First-principles data

formula, symmetry, system, functional, remark, result, measured
gaseous SiCl2(NMe3), -, name: dichloro(trimethylamine)silicon, PBE0-D3(BJ)//ωB97X-D3(BJ), not checked against measurements, "ionization energy without geometry relaxation 7.99 eV; AIE 7.18 eV; adiabatic electron affinity (anion is a weakly bound complex of fragments) 0.20 eV; VDE (fragmented anion, loosely held together) 3.07 eV", -
NiSi2, -, "type A step (close-packed edge, {100}-type riser) between (111) terraces, fluorite structure, unreconstructed, full Si-Ni-Si trilayer termination, single-layer step on vicinal (113), terrace width 5.5 Å, second most stable edge in PBEsol at midpoint chemical potentials, lowest-coordinated edge atom 5-fold Si, 1 excess Si per period relative to bulk and terraces, for the 5-fold coordinated Si atom (2.80 Å cutoff)", DFT-PBEsol, -, "displacement u_⊥ from the bulk lattice site (normal to the vicinal plane, positive outwards) -0.19 Å; average change from bulk in the lengths of bonds to neighboring atoms -2.6 %", -
low-density amorphous structure of InGaZnO4 at 5.53 grams per cubic centimetre, -, "In atom (neighbours O at 2.06, 2.08, 2.12, 2.21, 2.34 and 2.44 Å; nearest metal Ga at 3.06 Å; 2.89 Å from the defect) at interstitial H (charge 0; as H on metal; nearest metals Zn at 1.8 Å, In at 2.4 Å, Zn at 2.5 Å, In at 2.9 Å and Ga at 3.2 Å)", LAK on r²SCAN geometries, a learned potential made the glass; the isotropic part lacks core polarization; this form is never the stable one in HSE06, ¹¹⁵In Fermi contact hyperfine coupling -21.9 MHz; smallest-magnitude eigenvalue of the In-115 hyperfine matrix -21.0 MHz; A_mid(¹¹⁵In) (hyperfine principal value of intermediate magnitude) -21.3 MHz; ¹¹⁵In hyperfine coupling tensor principal component (largest in magnitude) -23.3 MHz, -
low quartz (SiO2), -, "(N_O + Cu_i) complex, defect charge of 0", DFT-r2SCAN, such values missed their lab check, initial-state ΔBE(O 1s) vs. defect-free crystal (single atom at r = 3.2 Å from defect center) 0.04 eV; average change in oxygen 1s binding energy from its perfect-crystal value for 2 atoms 3.4 Å from the defect center (initial-state approximation) -0.37 eV, -
hydroxylated monoclinic HfO2 (-111) facet with 2.3 terminal OH and 2.3 μ-OH groups per nm², -, "C atom (in C9H17HfN2; bonded to H, 2 C and Hf; one of 5 alike) of the adsorbed product of the step O-H* + HfCp(NMe2)3 → O-Hf(C5H5)(NMe2)2* + HNMe2, θ = 0.76 nm⁻²", r²SCAN ΔSCF on r²SCAN+rVV10 geometries, not checked against measurements; the product may have lower forms, "C 1s core-level shift (CLS) referenced to the C atom with H, 2 C and Hf neighbors in an isolated HfCp(NMe2)3 molecule -0.29 eV; initial-state part of the C 1s shift (relative to C bonded to H, 2 C and Hf in gaseous HfCp(NMe2)3) 0.54 eV; final-state (screening) part of the C 1s shift (relative to C bonded to H, 2 C and Hf in gaseous HfCp(NMe2)3) -0.83 eV", -
TaSi2, "P6_222, #180", F substituting for Ta in an off-center position, DFT-PBEsol, not checked against measurements, "formation energy relative to the most stable F site in the extreme Ta-rich limit, where a native defect has zero formation energy 3.45 eV; formation energy relative to the most stable F site in the extreme Si-rich limit, where a native defect has zero formation energy 0.00 eV; formation energy above that of the most favorable F site, for chemical potentials at the middle of their allowed range 0.33 eV", -
rock-salt Al0.75Sc0.25N doped with 4.17 at.% B (cation basis), -, "σ = 0, single SQS configuration, Al34Sc12B2N48", DFT-r2SCAN, the same calculation in r2SCAN+rVV10 missed its lab check, total energy relative to the wurtzite structure 204.6 meV per formula unit, -
hydroxylated (0001) surface of α-Al2O3 with a bridging OH density of 15.3 nm⁻², -, "surface O atom (bonded to 2 Al, and to Al of the adsorbate; accepting an H bond from O; level with the adsorbate-free surface's top heavy atom; one of 2 alike) beside the adsorbed product of the step O-H* + O-AlMe(OiPr)* → (O)2Al(OiPr)* + CH4 (earlier: AlMe2(OiPr) monomer binds at O-H and loses Me as CH4), θ = 0.73 nm⁻²", PBEsol ΔSCF on r²SCAN+rVV10 geometries, "its lab check passed, but had no case like this; the product may have lower forms", O 1s core-electron binding energy (CEBE) from the adsorbate-free substrate's vacuum level on a scale anchored to one measured line 534.09 eV; XPS chemical shift of O 1s from the substrate component -0.25 eV, -
"hydroxylated monoclinic ZrO2(-111), with 4.5 bridging OH per nm²", -, "reaction [C6H6N]* + Hf(NMe2)4 → NMe2* + [C6H6N]Hf(NMe2)3* (Hf(NMe2)4 = tetrakis(dimethylamido)hafnium) at a full inhibitor layer of aniline (bound by aniline + OH* → C6H6N* + H2O; 2.3 per nm²), 1.33 nm² cell, gas at 10 Pa", transition-state theory on rev-vdW-DF2//r²SCAN+rVV10, "not checked against measurements; from a constrained structure, not a true saddle; in the adsorbed product the ligand only bridges to the surface; the product can fall back, so it assumes a further step that takes 1 s; the top may be a constrained point on the way into the layer; with estimated vibrations", "base-10 logarithm of the per-site net rate in s⁻¹ at 150 °C, assuming no competing reactions -17.5; base-10 logarithm of the per-site net rate in s⁻¹ at 250 °C, assuming no competing reactions -18.2; base-10 logarithm of the per-site net rate in s⁻¹ at 350 °C, assuming no competing reactions -18.7", -
wurtzite AlN, "P6_3mc, #186", "v_N defect, total spin moment of 0 μB in the -1 charge state and 1 μB in the -2 charge state", DFT-r2SCAN, the spin is unsure, generalised configuration coordinate offset ΔQ between the -1 and -2 charge states 2.87 amu^½ Å; maximum displacement of any atom between the q = -1 and q = -2 geometries 0.24 Å, -
bare (100) face of TiN, -, "reaction [C5H4N]* + Ru(PhEt)(Et-chd) → [C5H4N]Ru(PhEt)* + Et-chd (Ru(PhEt)(Et-chd) = (1-ethyl-1,4-cyclohexadiene)(ethylbenzene)ruthenium) at a full inhibitor layer of pyridine (bound by pyridine → C5H4N* + ½ H2; 4.5 per nm²), supercell area of 1.78 nm²", optB88-vdW//r²SCAN+rVV10, "not checked against measurements; from a constrained structure, not a true saddle", transition-state energy relative to the separated reactants 5.35 eV, -
scission of surface-bound MoO(OH)Br2 into surface-bound MoOBr2 and OH on Mo(321), -, -, harmonic transition-state theory on rev-vdW-DF2, this method missed its lab check on barriers; further bonds break past the saddle, log10 of the rate constant of the forward reaction in s⁻¹ at 200 °C 10.3; log10 of the rate constant of the forward reaction in s⁻¹ at 300 °C 10.8; log10 of the rate constant of the forward reaction in s⁻¹ at 400 °C 11.1, -
wurtzite-structure GaN containing 25 at.% strontium and 25 at.% hafnium relative to total cations, -, "zero stress, single Ga24Sr12Hf12N48 SQS, monodomain state", DFT (LDA), "the same calculation in r2SCAN+rVV10 missed its lab check; uncertain, as one strain is very soft", piezoelectric tensor component d33 22.0 pm/V; piezoelectric tensor component d31 -8.2 pm/V; piezoelectric tensor component d15 -5.7 pm/V, -
a free-standing (101) film of 5 cation layers cut from tetragonal (P42/nmc) Hf0.5Zr0.5O2, -, "indexed on a 3.6 × 3.6 × 5.2 Å cell, Hf and Zr in alternate planes, with 1 HF taken up on each face per 45 Å² cell", one-shot HSE06 on r²SCAN+rVV10 orbitals and geometries, not checked against measurements; sensitive to the arrangement of H, "ionisation energy change ΔIE from the bare film (bulk band-edge reference, two-face average) 0.22 eV", -
4H-SiC, -, "(C_Si + H_i) complex, 4H polytype, charge 0, spin 1/2, on the hexagonal site of Si, about Cs symmetry, nucleus: C with 1 C at 1.57 Å and 3 Si at 1.91 to 2.00 Å, 1.57 Å from the atom with the most spin", DD-PBE0 on HSE06 geometries, -, isotropic ¹³C hyperfine coupling constant -19.3 MHz; dipolar ¹³C hyperfine coupling constant T (A∥ = a_iso + 2T) -0.70 MHz; local spin population from Voronoi analysis 0.004 electrons, -
GaAuLi2, "F-43m, #216", -, RPBE, -, unit cell dimension a 6.313 Å, a = 6.188 Å